Computed values

crystal, symmetry, case, theory, remark, result, experiment
tetragonal TaIr₃Ga₂, P4/mmm, at 5 GPa, DFT (PBEsol), -, volume per atom 14.1 Å3/atom, -
monoclinic CsMg₂I₅, C2, -, HSE06 hybrid DFT, doubtful, reciprocal of the direction-averaged inverse hole effective mass 1.650 m_e, -
triclinic In₈GaSi, P1, -, DFT (PBEsol), -, mean density of states in a window of roughly ±0.2 eV centred on EF 0.434 states/eV per atom, -
Lu2SnSe, R-3m, -, r2SCAN+D3(BJ)-ATM, -, formation energy per atom -1.29 eV per atom, -
Hf2Ga3, P-1, -, DFT (PBEsol), doubtful: it relaxed to a cell whose proportions differ from the given one's by over 8%, mean density of states in a window of roughly ±0.2 eV centred on EF 0.565 states/eV per atom, -
orthorhombic In₄N₂AsSb, Pmm2, -, TM, -, volume per atom 22.3 Å3/atom, -
SrOsF6, R-3m, on the lattice of BaOsF6, SCAN+rVV10, "doubtful: the run may have ended in a false, metastable or unconverged electronic or spin state", maximum local spin moment 1.582 μB, -
Cd4HgTe2Se3, Cm, +1.5% biaxial strain in the (100) plane, SevenNet-l3i5 (machine-learned potential), -, total energy per atom referenced to zero strain 2.826 meV per atom; mean in-plane normal stress in the tension-positive convention 0.915 GPa, -
monoclinic CuFe₂Se₄, C2/m, -, r2SCAN+rVV10, -, magnetic moment per atom 0.79 μB per atom, -
monoclinic Fe₃Pt, P2/m, -, MEAM (force field), -, volume per atom 12.6 Å3/atom, Fe3Pt (Pm-3m): volume 14.49 Å³/atom (diffraction)
Fe3Pd5, Cmmm, spins alternating (100) planes, v2-sregTM, -, mean density of states in a window of roughly ±0.4 eV centred on EF 0.836 states/eV per atom; maximum local spin moment 3.251 μB, -
monoclinic Re₃S₃SeTe₂, Cm, -, r2SCAN+D3(BJ), -, theoretical density 8.700 g/cc; average nearest-neighbor distance 2.452 angstrom; unit-cell parameter a 5.576 angstrom; cell length b 10.36 angstrom; c-axis length 6.774 angstrom; β (conventional cell) 105.2 degrees, -
InAlAsSb, Pmc21, -, PET-OMAD-S (machine-learned potential), -, formation energy per atom -0.17 eV per atom, -
HgGaTe2, I4/mcm, -, vdW-DF-cx, -, formation energy per atom -0.19 eV per atom, -
rhombohedral Bi₃SbSeTe₅, R3m, -, HSE06+D3, -, unit-cell parameter a 4.305 angstrom; c-axis length 61.56 angstrom; theoretical density 7.390 g/cc; average nearest-neighbor distance 3.022 angstrom; distance from antimony to the closest atom in its first coordination shell 2.989 angstrom; maximum distance from Sb to its first-shell neighbors 3.142 angstrom, -
monoclinic BF₂, P2₁/c, -, r2SCAN+D3(BJ), -, volume per atom 12.4 Å3/atom, volume 14.07 Å³/atom (diffraction)
orthorhombic C₄H₁₀NO₅Re, Pca2₁, at 1 GPa, r2SCAN+D3(BJ), doubtful, reciprocal of the direction-averaged inverse hole effective mass 7.384 m_e, -
hexagonal Hf₅Ga₃, P6₃/mcm, on the lattice of Y5Ga3, DFT (PBEsol), -, mean density of states in a window of roughly ±0.4 eV centred on EF 0.897 states/eV per atom, -
tetragonal Zr₄RhCo₃, P4/mmm, -, TASK, -, mean density of states in a window of roughly ±0.2 eV centred on EF 0.959 states/eV per atom, -
SnGe, P63mc, -, AM05, -, mean density of states in a window of roughly ±0.2 eV centred on EF 0.038 states/eV per atom, -
tetragonal HfSiTe (hafnium silicon telluride), P4/nmm, on the lattice of HfSiSe, DFT (PBEsol), -, "elastic modulus C33 236.3 GPa; elastic modulus C44 136.6 GPa; VRH Poisson's ratio 0.255; speed of sound (longitudinal, polycrystalline) 5.540 km/s; transverse wave speed cT in a polycrystalline solid 3.178 km/s; Debye temperature (elastic) 403.6 K", -
rhombohedral Sn₈Si₇C, R3m, at 4 GPa, GFN1-xTB (tight binding), -, volume per atom 23.9 Å3/atom, -
tetragonal Sr₄Hf₃O₁₀, I4/mmm, -, mBJ, -, theoretical bandgap 5.18 eV, -
triclinic C₉H₇As₃, P-1, -, r2SCAN meta-GGA, doubtful: it includes the strain energy of another functional's geometry, formation energy per atom 0.33 eV per atom, -
orthorhombic C₃H₂₀N₄O₁₀, Fmm2, at 4 GPa, PET-OMat-S+D3(BJ) (machine-learned potential), without LO-TO splitting, highest optical phonon frequency at Γ 3390 cm^-1, -
L12 VPt₃, -, -, r2SCAN+rVV10, -, volume per atom 14.7 Å3/atom, volume 14.59 Å³/atom (diffraction)
tetragonal WNb₆, I4/mmm, -, r2SCAN meta-GGA, -, theoretical density 9.980 g/cc; average nearest-neighbor distance 2.828 angstrom; unit-cell parameter a 3.271 angstrom; c-axis length 23.06 angstrom; Nb-site bond length averaged over the 8 nearest neighbours 2.845 angstrom, -
orthorhombic Pt₂Ni₃, Immm, -, PET-OMat-S (machine-learned potential), -, formation energy per atom -0.08 eV per atom, -
LaPtGa2, Cmmm, -, PET-OMat-S (machine-learned potential), without LO-TO splitting, highest optical phonon frequency at Γ 216 cm^-1, -
trigonal MoW₃S₇Te, P3m1, -, rVV10, -, volume per atom 19.5 Å3/atom, -
TaVAl6, Cmmm, -2% biaxial strain in the (010) plane, r2SCAN meta-GGA, -, volume per atom 14.5 Å3/atom, -
rhombohedral CoCu₄Al₂, R-3m, -, SevenNet-0 (machine-learned potential), -, "elastic modulus C44 46.01 GPa; VRH Poisson's ratio 0.352; speed of sound (longitudinal, polycrystalline) 4.986 km/s; transverse wave speed cT in a polycrystalline solid 2.385 km/s; Debye temperature (elastic) 343.9 K", -